First-principles data

When ammonium aluminium borohydride [#70] is calculated with r2SCAN+rVV10, the rate of change of the band gap with pressure is -220 meV/GPa, the calculated slope of Eg versus the natural logarithm of volume is 2.30 eV and the bulk modulus −V(∂P/∂V) is 10.5 GPa.
When olivine-type lithium cobalt phosphate is calculated with r2SCAN+U, the rate of change of the band gap with pressure is -13.1 meV/GPa, the calculated slope of Eg versus the natural logarithm of volume is 1.35 eV, the calculated direct-gap volume deformation potential aV is 1.35 eV, the log-log slope of magnetic moment versus volume is 0.04 and the bulk modulus −V(∂P/∂V) is 103 GPa.
When Sr4ZnRe2O12 [R-3m] is calculated with r2SCAN, the rate of change of the band gap with pressure is 4.0 meV/GPa, the calculated slope of Eg versus the natural logarithm of volume is -0.49 eV, the calculated direct-gap volume deformation potential aV is -0.41 eV and the bulk modulus −V(∂P/∂V) is 121 GPa.
When holmium chromate [#98] is calculated with r2SCAN+U (remark: 4f levels left out; 4f moments left out), the rate of change of the band gap with pressure is 1.8 meV/GPa, the calculated slope of Eg versus the natural logarithm of volume is -0.26 eV, the calculated direct-gap volume deformation potential aV is 0.15 eV, the log-log slope of magnetic moment versus volume is 0.39 and the bulk modulus −V(∂P/∂V) is 143 GPa.
When TlCu(CO₃)(OH) [#176] is calculated with r2SCAN+rVV10, the rate of change of the band gap with pressure is 9.8 meV/GPa, the calculated slope of Eg versus the natural logarithm of volume is -0.32 eV, the calculated direct-gap volume deformation potential aV is 1.25 eV, the log-log slope of magnetic moment versus volume is 0.05 and the bulk modulus −V(∂P/∂V) is 32.3 GPa.
When SrBiIn₂O₆ [#146] is calculated with r2SCAN, the rate of change of the band gap with pressure is 2.8 meV/GPa, the calculated slope of Eg versus the natural logarithm of volume is -0.34 eV, the calculated direct-gap volume deformation potential aV is -0.39 eV, the log-log slope of magnetic moment versus volume is 0.22 and the bulk modulus −V(∂P/∂V) is 122 GPa.
We ran r2SCAN on Y3PdO6 [R-3] and found that its rate of change of the band gap with pressure is -20.8 meV/GPa, its calculated slope of Eg versus the natural logarithm of volume is 3.07 eV, its calculated direct-gap volume deformation potential aV is 3.07 eV, its log-log slope of magnetic moment versus volume is 0.12 and its bulk modulus −V(∂P/∂V) is 148 GPa.
We ran r2SCAN+rVV10 on dysprosium chloride [#63] (remark: 4f levels left out) and found that its rate of change of the band gap with pressure is -118 meV/GPa, its calculated slope of Eg versus the natural logarithm of volume is 2.98 eV, its calculated direct-gap volume deformation potential aV is 1.97 eV and its bulk modulus −V(∂P/∂V) is 25.3 GPa.
When C₂₇H₃₄N₆RuSi₃ [#146] is calculated with r2SCAN+rVV10, the rate of change of the band gap with pressure is -57.1 meV/GPa, the calculated slope of Eg versus the natural logarithm of volume is 0.53 eV, the calculated direct-gap volume deformation potential aV is 0.49 eV and the bulk modulus −V(∂P/∂V) is 9.2 GPa.
We ran r2SCAN on Ag2F5 [P-1] and found that its rate of change of the band gap with pressure is -17.8 meV/GPa, its calculated slope of Eg versus the natural logarithm of volume is 0.43 eV, its calculated direct-gap volume deformation potential aV is -0.03 eV, its log-log slope of magnetic moment versus volume is -1.10 and its bulk modulus −V(∂P/∂V) is 24.1 GPa.
We ran r2SCAN on calcium orthogermanate [#14] and found that its rate of change of the band gap with pressure is 72.5 meV/GPa, its calculated slope of Eg versus the natural logarithm of volume is -7.17 eV, its calculated direct-gap volume deformation potential aV is -7.22 eV and its bulk modulus −V(∂P/∂V) is 98.9 GPa.
We ran r2SCAN+rVV10 on Na₂CaHgSb₂ [#26] and found that its rate of change of the band gap with pressure is 57.7 meV/GPa, its calculated slope of Eg versus the natural logarithm of volume is -2.01 eV, its calculated direct-gap volume deformation potential aV is -2.07 eV and its bulk modulus −V(∂P/∂V) is 34.8 GPa.
We ran r2SCAN+rVV10 on C22H28K2O14 [P-1] and found that its rate of change of the band gap with pressure is -96.8 meV/GPa, its calculated slope of Eg versus the natural logarithm of volume is 1.78 eV, its calculated direct-gap volume deformation potential aV is 1.39 eV and its bulk modulus −V(∂P/∂V) is 18.4 GPa.
When Mn2Ta2O7 [C2/m] is calculated with r2SCAN+U, the rate of change of the band gap with pressure is -60.1 meV/GPa, the calculated slope of Eg versus the natural logarithm of volume is 5.54 eV, the calculated direct-gap volume deformation potential aV is 3.87 eV, the log-log slope of magnetic moment versus volume is 0.04 and the bulk modulus −V(∂P/∂V) is 92.2 GPa.
When Ca₂SiF₈ [#12] is calculated with r2SCAN, the rate of change of the band gap with pressure is 72.4 meV/GPa, the calculated slope of Eg versus the natural logarithm of volume is -5.54 eV, the calculated direct-gap volume deformation potential aV is -5.54 eV and the bulk modulus −V(∂P/∂V) is 76.5 GPa.
In the lab, CePO4 (P21/c) shows a bulk modulus of 121 GPa (polycrystal). When CePO4 [P6222] is calculated with r2SCAN+U, the rate of change of the band gap with pressure is -3.6 meV/GPa, the calculated slope of Eg versus the natural logarithm of volume is 0.36 eV, the calculated direct-gap volume deformation potential aV is 0.36 eV, the log-log slope of magnetic moment versus volume is 0.01 and the bulk modulus −V(∂P/∂V) is 99.7 GPa.
When Ho(SeO₃)Cl [#62] is calculated with r2SCAN (remark: 4f levels left out), the rate of change of the band gap with pressure is -51.7 meV/GPa, the calculated slope of Eg versus the natural logarithm of volume is 1.84 eV and the bulk modulus −V(∂P/∂V) is 35.5 GPa.
When C₄H₃KN₂O₂S [#13] is calculated with r2SCAN+rVV10, the rate of change of the band gap with pressure is -65.1 meV/GPa, the calculated slope of Eg versus the natural logarithm of volume is 1.52 eV, the calculated direct-gap volume deformation potential aV is 1.52 eV and the bulk modulus −V(∂P/∂V) is 23.3 GPa.
We ran r2SCAN+rVV10 on C₈H₁₈N₂S [#2] and found that its rate of change of the band gap with pressure is -127 meV/GPa, its calculated slope of Eg versus the natural logarithm of volume is 1.13 eV, its calculated direct-gap volume deformation potential aV is 1.07 eV and its bulk modulus −V(∂P/∂V) is 8.9 GPa.
When Eu2W3O12 [C2/c] is calculated with r2SCAN, the rate of change of the band gap with pressure is 39.1 meV/GPa, the calculated slope of Eg versus the natural logarithm of volume is -2.77 eV, the calculated direct-gap volume deformation potential aV is -2.87 eV, the log-log slope of magnetic moment versus volume is 0.11 and the bulk modulus −V(∂P/∂V) is 70.9 GPa.
We ran r2SCAN on Ti₂Ni₂GaSb [#122] and found that its rate of change of the band gap with pressure is 5.3 meV/GPa, its calculated slope of Eg versus the natural logarithm of volume is -0.76 eV, its calculated direct-gap volume deformation potential aV is -0.76 eV and its bulk modulus −V(∂P/∂V) is 143 GPa.
When Y2CuO4 [I4/mmm] is calculated with r2SCAN, the rate of change of the band gap with pressure is 1.5 meV/GPa, the calculated slope of Eg versus the natural logarithm of volume is -0.24 eV, the calculated direct-gap volume deformation potential aV is -0.59 eV, the log-log slope of magnetic moment versus volume is 0.18 and the bulk modulus −V(∂P/∂V) is 157 GPa.
We ran r2SCAN on Ba₂SnS₃F₂ [#62] and found that its rate of change of the band gap with pressure is 5.6 meV/GPa, its calculated slope of Eg versus the natural logarithm of volume is -0.24 eV, its calculated direct-gap volume deformation potential aV is -0.24 eV and its bulk modulus −V(∂P/∂V) is 42.7 GPa.
We ran r2SCAN+U+rVV10 on Mn₂Sb₃O₅I₃ [#2] and found that its rate of change of the band gap with pressure is -74.6 meV/GPa, its calculated slope of Eg versus the natural logarithm of volume is 1.39 eV, its calculated direct-gap volume deformation potential aV is 1.44 eV, its log-log slope of magnetic moment versus volume is 0.02 and its bulk modulus −V(∂P/∂V) is 18.6 GPa.
When As₂Te₂S [#2] is calculated with r2SCAN+rVV10, the rate of change of the band gap with pressure is -180 meV/GPa, the calculated slope of Eg versus the natural logarithm of volume is 3.14 eV, the calculated direct-gap volume deformation potential aV is 2.74 eV and the bulk modulus −V(∂P/∂V) is 17.5 GPa.
When AgGaGeSe₄ [#82] is calculated with r2SCAN+rVV10, the rate of change of the band gap with pressure is 27.7 meV/GPa, the calculated slope of Eg versus the natural logarithm of volume is -1.03 eV and the bulk modulus −V(∂P/∂V) is 37.1 GPa.
We ran r2SCAN+U on Mn₁₅O₂₀Br₆ [#225] and found that its rate of change of the band gap with pressure is 39.2 meV/GPa, its calculated slope of Eg versus the natural logarithm of volume is -5.07 eV, its calculated direct-gap volume deformation potential aV is -5.07 eV, its log-log slope of magnetic moment versus volume is 0.31 and its bulk modulus −V(∂P/∂V) is 129 GPa.
When CuSeO4 [C2221] is calculated with r2SCAN, the rate of change of the band gap with pressure is 47.0 meV/GPa, the calculated slope of Eg versus the natural logarithm of volume is -1.19 eV, the calculated direct-gap volume deformation potential aV is -1.64 eV, the log-log slope of magnetic moment versus volume is 0.00 and the bulk modulus −V(∂P/∂V) is 25.3 GPa.
When ZrNiIrAl [F-43m] is calculated with r2SCAN, the rate of change of the band gap with pressure is -0.8 meV/GPa, the calculated slope of Eg versus the natural logarithm of volume is 0.16 eV, the calculated direct-gap volume deformation potential aV is 0.39 eV, the log-log slope of magnetic moment versus volume is 0.91 and the bulk modulus −V(∂P/∂V) is 192 GPa.
When Nd₃NiGaSe₇ [#173] is calculated with r2SCAN (remark: 4f levels left out; 4f moments left out), the rate of change of the band gap with pressure is -25.7 meV/GPa, the calculated slope of Eg versus the natural logarithm of volume is 1.35 eV, the calculated direct-gap volume deformation potential aV is 0.84 eV, the log-log slope of magnetic moment versus volume is 0.12 and the bulk modulus −V(∂P/∂V) is 52.5 GPa.
We ran r2SCAN+rVV10 on Cu(NH₃)₂Cl₂ [#63] and found that its rate of change of the band gap with pressure is -77.1 meV/GPa, its calculated slope of Eg versus the natural logarithm of volume is 1.93 eV, its calculated direct-gap volume deformation potential aV is 0.97 eV, its log-log slope of magnetic moment versus volume is 0.18 and its bulk modulus −V(∂P/∂V) is 25.0 GPa.
When C₁₂H₁₂CdI₂N₂ [#15] is calculated with r2SCAN+rVV10, the rate of change of the band gap with pressure is -0.3 meV/GPa, the calculated slope of Eg versus the natural logarithm of volume is 0.00 eV, the calculated direct-gap volume deformation potential aV is -0.23 eV and the bulk modulus −V(∂P/∂V) is 11.6 GPa.